formula & symmetry & case & functional & remark & result & experimental value \\
\hline
MoS8W3 & #25 & substitutional Fe on the W site (site 2 of 3), 1 in 6 & r2SCAN+D3(BJ) & - & total spin magnetic moment of the cell 2.024 μB; highest spin moment of any atom 2.438 μB & - \\
O4SbTa & #52 & - & HSE06 & doubtful: the step to a band edge, which was taken from another method's bands, may not hold here & calculated band gap Eg 4.12 eV & O4SbTa (Pna21): band gap = 3.7 eV (powder, diffuse reflectance) \\
PtSeTe & #156 & substitutional Br on the Te site, 1 in 9 & PBE & doubtful: it relaxed to a cell whose proportions differ from the given one's by over 8% & substitutional energy 0.65 eV & - \\
B20 manganese silicide (001) surface & - & 9.0 Å film & LDA & - & average DOS within approximately ±0.2 eV of the Fermi level 0.733 states/eV per atom; spin polarisation in the vicinity of the Fermi level -25.16 %; highest spin moment of any atom 2.534 μB & - \\
Li2O (lithia) & #225 & (111) face, 13.4 Å film & HSE06@PBE & - & CBM depth below vacuum 0.90 eV & - \\
cuprostibite (dicopper antimonide) & - & (001) face, 6.1 Å film & PBE & - & specific surface energy 0.41 J m-2 & - \\
Bi4SSe3Te2 & #12 & two-dimensional (2D) nanosheet, 1 layer & PBE0@PBE & - & VBM depth below vacuum 6.18 eV & - \\
rutile GeO2 & P42/mnm & (100) surface, 6.6 Å film & PBEsol & - & ⟨dNN⟩ 1.848 angstrom; height difference between the highest and lowest nuclei in the film 6.357 angstrom; minimum interatomic distance 1.823 angstrom & - \\
MgPb4S6Sn (110) surface & #10 & 10.8 Å film & SevenNet-l3i5 (machine-learned potential) & - & specific surface energy 0.30 J m-2 & - \\
CaNi2Si2 & I4/mmm & (100) surface, 5.9 Å film & PBEsol & - & E_vac − EF 3.91 eV & - \\
BRh3Sc & #166 & substitutional C on the B site, 1 in 7 & r2SCAN & - & average DOS within approximately ±0.4 eV of the Fermi level 0.477 states/eV per atom & - \\
CuPt-ordered AsIn2P & - & substitutional Ge on the In site (next to 3 As and 1 P), 1 in 14 & r2SCAN & - & substitutional energy 1.48 eV & - \\
NbO4Ti (010) surface & #65 & 10.2 Å film & PBEsol & - & E_vac − EF 4.34 eV & - \\
S2Te3Zn5 & #160 & - & PBEsol & - & lattice constant a 4.098 angstrom; unit-cell parameter c 50.18 angstrom; theoretical density 5.282 g cm⁻³; ⟨dNN⟩ 2.442 angstrom; minimum interatomic distance 2.311 angstrom & - \\
GaAl4Sb5 & Imm2 & (100) surface, 4.4 Å film & PBEsol & - & VBM depth below vacuum 5.09 eV & - \\
BaSrTi2O6 (BST 50/50) & #25 & - & PBEsol & - & E_form -3.27 eV/atom & - \\